First-principles data

1. monoclinic Hg<sub>3</sub>TeS<sub>2</sub> (space group C2): HSE06 theoretical band gap 1.38 eV
2. orthorhombic neodymium scandium oxide (NdScO<sub>3</sub>) (space group Pnma): HSE06 (remark: 4f levels left out) theoretical band gap 6.16 eV; vs expt.: NdScO3 (Pnma): optical gap = 5.52 eV (extrapolated as a direct edge, at an unstated temperature, by spectroscopic ellipsometry, on a film)
3. AgBi5S8 (space group F-43m): r2SCAN+rVV10 theoretical band gap 1.74 eV
4. NaBiO2 (space group C2/c): HSE06 theoretical band gap 2.19 eV